Computed values

Crystal; Space group; Theory; Result; expt.
BaSr7MnTi7O24; R3m, No. 160; r2SCAN+U shifted to the HSE06 gap; "refractive index at long wavelengths 2.24; electronic permittivity 5.01; refractive index at 589 nm 2.33; birefringence at long wavelengths 0.001; birefringence at 589 nm 0.001; Abbe number 18"; -
barium lanthanum tungsten oxide Ba2LaWO6; C2/m, No. 12; r2SCAN+U shifted to the HSE06 gap; "refractive index at long wavelengths 2.18; electronic permittivity 4.77; refractive index at 589 nm 2.30; birefringence at long wavelengths 0.039; birefringence at 589 nm 0.101; onset of direct absorption at 1 per μm 2.54 eV"; -
Sb2Te3; P-3m1; r2SCAN+rVV10 shifted to the HSE06 gap; "refractive index at long wavelengths 5.62; electronic permittivity 31.6; refractive index at 589 nm 5.71; birefringence at long wavelengths 0.506; birefringence at 589 nm 2.778; onset of direct absorption at 1 per μm 0.74 eV"; "Sb2Te3 (R-3m): electronic permittivity = 32.5 (along c); Sb2Te3 (trigonal, R-3m): refractive index = 9"
lead zinc manganese fluoride PbZnMnF6; P-31c, No. 163; r2SCAN+U shifted to the HSE06 gap; "refractive index at long wavelengths 1.60; electronic permittivity 2.57; refractive index at 589 nm 1.62; birefringence at long wavelengths 0.001; birefringence at 589 nm 0.000; Abbe number 43"; -